Q: What does mTASK give for orthorhombic Sr2AlInBi4 (No. 51) (superlattice, 2/2 stacking) (remark: doubtful: the k-mesh, or the interpolation on it, may be too coarse)?
A: The density of states within about 0.4 eV of the Fermi energy is 0.362 states/eV per atom.

Task: estimate the DFT (r2SCAN) result for orthorhombic MnCo3Ga2 (No. 65).
Answer: density of states within about 0.4 eV of the Fermi energy 0.640 states/eV per atom, degree of spin polarisation around E_F 4.56 % and largest local magnetic moment (spin contribution) 3.265 μB

Task: estimate the DFT (PBEsol) result for triclinic ordered NiZr0.5Ti0.5 (No. 2) (superlattice, 4/4 stacking).
Answer: density of states within about 0.4 eV of the Fermi energy 0.864 states/eV per atom

Task: estimate the MS-B86bl result for tetragonal MgZnPb2Bi4 (No. 123) (superlattice, 1/1 stacking).
Answer: density of states within about 0.4 eV of the Fermi energy 0.489 states/eV per atom

Task: estimate the hybrid DFT (HSE06) result for Ti2Cd (I4/mmm).
Answer: density of states within about 0.4 eV of the Fermi energy 0.432 states/eV per atom

Task: estimate the WC result for TiSe (P-6m2).
Answer: density of states within about 0.4 eV of the Fermi energy 0.415 states/eV per atom

Q: What does HSE12s give for LiCo2Si (Fm-3m)?
A: The density of states within about 0.4 eV of the Fermi energy is 0.231 states/eV per atom, the G_VRH is 150.8 GPa, the aggregate Young's modulus Y (VRH) is 360.8 GPa, the c11 is 385.6 GPa, the c12 is 104.5 GPa and the c44 is 158.0 GPa.

Q: What does SCAN give for trigonal TiNbCoNiCu2 (No. 156) (superlattice, 1/1 stacking)?
A: The density of states within about 0.4 eV of the Fermi energy is 0.786 states/eV per atom.

Q: What does WC give for orthorhombic TaWRh4Ni2 (No. 38) (superlattice, 1/1 stacking)?
A: The density of states within about 0.4 eV of the Fermi energy is 0.648 states/eV per atom.

Q: What does hybrid DFT (HSE06) give for hexagonal Hf4AgHgN2 (No. 187) (superlattice, 1/1 stacking)?
A: The density of states within about 0.4 eV of the Fermi energy is 0.309 states/eV per atom and the highest zone-center phonon frequency of the computed cell is 539.6 cm-1.

Task: estimate the hybrid DFT (HSE06) result for monoclinic HfTaTeSSe2 (No. 6) (superlattice, 1/1 stacking).
Answer: density of states within about 0.4 eV of the Fermi energy 0.361 states/eV per atom

Task: estimate the DFT (PBEsol) result for HfTiPd6 (P4/mmm) (1 + 1 superlattice).
Answer: density of states within about 0.4 eV of the Fermi energy 0.704 states/eV per atom, G_VRH 98.72 GPa, aggregate Young's modulus Y (VRH) 255.3 GPa, ν_VRH 0.293, longitudinal sound speed in the polycrystalline material 5.306 km/s and shear sound speed (polycrystalline) 2.869 km/s

Task: estimate the HISS result for hexagonal PuRh3B2 (No. 191).
Answer: density of states within about 0.4 eV of the Fermi energy 0.284 states/eV per atom, degree of spin polarisation around E_F 42.10 % and largest local magnetic moment (spin contribution) 5.225 μB

Task: estimate the DFT (PBEsol) result for hexagonal Rh6FeIr (No. 187) (superlattice, 1/1 stacking).
Answer: density of states within about 0.4 eV of the Fermi energy 1.246 states/eV per atom, degree of spin polarisation around E_F 11.87 % and largest local magnetic moment (spin contribution) 3.012 μB

In experiments on HfZrB4 (alloy, P6/mmm), the Young's modulus is 528.2 GPa (98% dense, micro-indentation).
Q: What does hybrid DFT (HSE06) give for HfZrB4 (P6/mmm) (1 + 1 superlattice)?
A: The density of states within about 0.4 eV of the Fermi energy is 0.087 states/eV per atom, the G_VRH is 258.1 GPa, the aggregate Young's modulus Y (VRH) is 580.0 GPa, the c11 is 621.4 GPa, the c12 is 59.40 GPa and the c13 is 120.1 GPa.

Q: What does DFT (PBEsol) give for tetragonal LaCoBi2 (No. 129)?
A: The density of states within about 0.4 eV of the Fermi energy is 0.689 states/eV per atom, the degree of spin polarisation around E_F is -12.31 % and the largest local magnetic moment (spin contribution) is 0.969 μB.